Within LAK, a (001) slab of monoclinic nickel(II) tungstate (9.9 Å thick) is found to have an ionisation energy of 7.90 eV. Within WC, a (110) slab of Heusler VCo2Al (8.0 Å thick) is found to have a density of electronic states g(E) within roughly 0.2 eV on either side of the Fermi level of 0.827 states/eV per atom, a spin polarisation of the electronic states near the Fermi level of 20.23 % and a largest single-site spin moment (m_max) of 0.380 μB. Within GGA-PBEsol, a (001) slab of elemental silver (4.1 Å thick) is found to have a mean distance to the closest neighbouring atom of 2.812 Å, a slab thickness d between the centres of the outermost atoms of 1.949 Å and a smallest interatomic separation of 2.812 Å. In experiments on bulk ZrO2 (monoclinic, P21/c), the smallest direct gap is 5.3 eV (electron energy loss spectroscopy). A (010) slab of m-zirconium dioxide (10.5 Å thick) was studied in GGA-PBE, where its calculated minimum vertical band gap equals 1.974 eV. Within r²SCAN, a neutral Ti vacancy defect (VTi) in epsilon-dititanium nitride (P4_2/mnm) (24-atom simulation cell) is found to have an average outward displacement of the defect's nearest neighbors of 0.028 Å and a maximum atomic displacement in the host lattice of 0.112 Å. A (110) slab of chalcopyrite MgSnAs2 (I-42d) (8.6 Å thick) was studied in PBE+D3, where its E_vac − E_CBM equals 4.25 eV. Within GGA-PBE, a (001)-oriented slab of zirconium monocarbide (~12 Å thick, outermost Zr replaced by Nb) is found to have an E_vac − E_F of 3.82 eV. A (11-20) slab of ZnCdSe2 (R3m) (8.3 Å thick) was studied in GGA-PBEsol, where its ionisation energy equals 5.72 eV. Within GGA-PBE, a substitutional C impurity at the N site (CN) (site 1 of 2) in beta-germanium(IV) nitride (1 out of 16) is found to have a total magnetic moment per cell of 1 μB and a largest single-site spin moment (m_max) of 0.443 μB. Within LDA, a (100) slab of LaPd2Sb2 (P4/nmm) (7.0 Å thick) (remark: doubtful: it includes the strain energy of another functional's geometry) is found to have a γ_surf of 1.05 J m-2. A substitutional Br impurity at the Cl site (BrCl) (site 2 of 2) in CsRbO6Cl2 (R3m) (1 out of 6) was studied in GGA-PBE, where its calculated largest gap near E_F equals 4.590 eV and its calculated occupied-unoccupied gap equals 4.590 eV. Within LDA, the (001) surface of Ta2O5 (C2/m) (3.4 Å film) is found to have an ionisation energy of 5.53 eV. Within GGA-PBEsol, the (100) surface of Hf5ZrN6 (C2/m) (9.7 Å film) is found to have an E_vac − E_F of 3.10 eV. An ultrathin sheet of HfTiS4 (P2/m) (2-layer) was studied in PBE+D3(BJ), where its calculated minimum vertical band gap equals 0.326 eV. A substitutional Cl impurity at the O site (ClO) (site 2 of 4) in K3Ta2NbO9 (P4/mmm) (1 out of 36) was studied in AM05 (remark: doubtful: it includes the strain energy of another functional's geometry), where its ΔE_sub equals 3.03 eV. Within MACE-MPA-0 (machine-learned potential), a neutral N vacancy defect (VN) in rock-salt indium(III) nitride (Fm-3m) (In-rich limit, 32-atom supercell) is found to have a formation enthalpy of 1.42 eV. Within PBEsol+SOC, a substitutional vanadium impurity at the Ti site in ZrTiInC (P-6m2) (25% V doping) is found to have a density of electronic states g(E) within roughly 0.4 eV on either side of the Fermi level of 0.416 states/eV per atom. Measurements on CdBiS2Cl (Pnma) find a = 9.541, b = 3.97, c = 12.545 Å (293 K, diffraction, on the paper's own axes). Within GGA-PBEsol, CdBiS2Cl (Pnma) is found to have an a-axis length of 9.387 Å, a lattice constant b of 3.954 Å, a c-axis lattice parameter of 12.52 Å, a calculated density of 6.017 g/cc, a mean distance to the closest neighbouring atom of 2.604 Å and a smallest interatomic separation of 2.556 Å. Within GGA-PBE, a (001) slab of RuPtGeSi (P2_1) (9.9 Å thick) is found to have a γ_surf of 1.46 J m-2. Within GGA-PBEsol, KNaTaNbO6 (F-43m) is found to have an ε_∞ (isotropic average) of 5.838, a static refractive index n(0) averaged over directions of 2.416 and a linear birefringence (e-ray index minus o-ray index) of 0.000. A (11-20) slab of CoCu (P-6m2) (4.9 Å thick) was studied in GGA-PBEsol, where its E_vac − E_F equals 4.52 eV. Within HSE06@PBE, a (11-20) slab of GaAlN2 (P3m1) (4.7 Å thick) is found to have an ionisation energy of 6.32 eV. Na5H7Se4O18 (P-1) was studied in PBE+D4, where its calculated largest gap near E_F equals 3.214 eV and its calculated occupied-unoccupied gap equals 3.214 eV. Within GGA-PBE, GaSc2AlB2N6 (Cm) is found to have an atomic volume of 10.3 Å³/atom.